compound & symmetry & functional & result & expt. \\
\hline
Sr2CaP2 & Cmc21 & HSE06 & computed minimum direct band gap 2.11 eV; computed band gap including spin-orbit coupling 2.11 eV & - \\
CsSeF6 & R-3m, No. 166 & HSE06 & computed minimum direct band gap 1.79 eV & - \\
h-BN & P63/mmc & HSE06 & computed minimum direct band gap 6.02 eV; computed band gap including spin-orbit coupling 5.52 eV & band gap = 6.4 eV (hexagonal, approximate); BN (hexagonal (layered), P63/mmc): smallest direct gap = 6.42 eV (film, 300 K, photocurrent excitation spectroscopy) \\
BiAsO3 & P21/c & r²SCAN+rVV10 & computed minimum direct band gap 3.41 eV; computed band gap including spin-orbit coupling 2.58 eV & - \\
monoclinic RbH2PO4 & P21/c, No. 14 & HSE06 & computed minimum direct band gap 7.13 eV; computed band gap including spin-orbit coupling 7.13 eV & - \\
C12H24CaCl2N6O7 & C2, No. 5 & HSE06 & computed minimum direct band gap 5.85 eV; computed band gap including spin-orbit coupling 5.80 eV & - \\
Ba2Ga2O5 & Imma, No. 74 & HSE06 & computed minimum direct band gap 2.78 eV; computed band gap including spin-orbit coupling 2.78 eV & - \\
Bi2S3 & C2/m, No. 12 & HSE06 & computed minimum direct band gap 1.84 eV; computed band gap including spin-orbit coupling 1.22 eV; computed direct band gap with SOC 1.28 eV & Bi2S3 (Pnma): smallest direct gap = 1.7 eV (electrodeposited film); Bi2S3 (orthorhombic, Pnma): band gap = 1.25 eV \\
PdTiTeO6 & P-31c, No. 163 & HSE06 & computed minimum direct band gap 3.15 eV & - \\
CsKCaH4 & I4mm & HSE06 & computed minimum direct band gap 4.22 eV; computed band gap including spin-orbit coupling 4.20 eV & - \\
Cs3UI2Cl6 & C2/m, No. 12 & r²SCAN+U & computed minimum direct band gap 0.89 eV; computed band gap including spin-orbit coupling 0.50 eV & - \\
Rb3Pb2PuS6 & C2/m, No. 12 & HSE06 & computed minimum direct band gap 0.74 eV & - \\